Simulation summary

In experiments on Na3Sb (P63/mmc), the volume is 29.48 Å³/atom (diffraction). PET-OMAD-S (machine-learned potential) gives hexagonal sodium antimonide in P6_3/mmc a mean atomic volume of 28.9 Å^3/atom.
Experiment gives NaNbO3 (R3c) a volume of 11.93 Å³/atom (84 K, diffraction). PBE predicts that rhombohedral sodium niobium oxide in R3c has a mean atomic volume of 12.4 Å^3/atom.
PBE predicts that zirconium titanate (ZrTiO4) in P4/mmm has a mean atomic volume of 10.4 Å^3/atom.
PBEsol predicts that Co2Pt2SiGe in P-6m2 has a mean atomic volume of 13.0 Å^3/atom.
Measurements on LaTiO3 (Pm-3m) at ambient pressure find a volume of 12.05 Å³/atom (diffraction). PBE predicts that lanthanum titanium trioxide (LaTiO3) in R-3c (at 2 gigapascals) has a mean atomic volume of 12.3 Å^3/atom.
r2SCAN gives Cu6AsPO8 in P23 a mean atomic volume of 11.1 Å^3/atom.
LDA predicts that MgZnTe2 in P-4m2 has a mean atomic volume of 30.1 Å^3/atom.
Experiment gives PdGe (Pnma) a volume of 15.75 Å³/atom (diffraction). PBEsol predicts that MnP-type PdGe in Pnma has a mean atomic volume of 15.8 Å^3/atom.
As measured, KNbO3 (P4mm) has a volume of 12.98 Å³/atom (diffraction). PBE predicts that rhombohedral potassium niobium oxide in R3m has a mean atomic volume of 13.4 Å^3/atom.
PBE gives CoNiSi4 in P4/mmm (-1.5% uniaxial strain along [100]) a mean atomic volume of 12.9 Å^3/atom.
BLYP gives HfZrN2 in P4/mmm (-1% uniaxial strain along [110]) a mean atomic volume of 12.3 Å^3/atom.
PBEsol predicts that IrCS4 in P21/c (+1.5% uniaxial strain along [100]) has a mean atomic volume of 17.8 Å^3/atom.
PBEsol gives AuNi2 in I4/mmm (AFM, alternating (100) planes) a mean atomic volume of 12.6 Å^3/atom.
PBE+D3(BJ) gives PbMgSe2 in P-6m2 a mean atomic volume of 32.7 Å^3/atom.
PBE gives MgSn2CdS4 in Cmmm (at 8 gigapascals) a mean atomic volume of 20.0 Å^3/atom.
SevenNet-0 (machine-learned potential) gives Mo2RhNiAl4 in R-3m (at 12 gigapascals) a mean atomic volume of 13.3 Å^3/atom.